| Crystal | Space group | System | Functional | Calculated direct band gap [eV] | experimental value |
|---|---|---|---|---|---|
| NaLaZr2O6 | Pmma | ε_biax = +3.6% in the (010) plane | HSE06@PBE | 5.419 | - |
| sodium bismuth sulfide (NaBiS2) | R-3m | - | revPBE | 1.709 | NaBiS2 (alloy, Fm-3m): band gap 1.4 eV (nanostructure, optical absorption) |